Benchmark for RbCdSb (P4/nmm)

Lattice constant a
- experiment: 4.823 Å (single crystal, 100 K, single-crystal X-ray diffraction)
- calculated, PBEsol: 4.836 Å
- calculated, r2SCAN: 4.931 Å

Lattice constant c
- experiment: 8.549 Å (single crystal, 100 K, single-crystal X-ray diffraction)
- calculated, PBEsol: 8.505 Å
- calculated, r2SCAN: 8.529 Å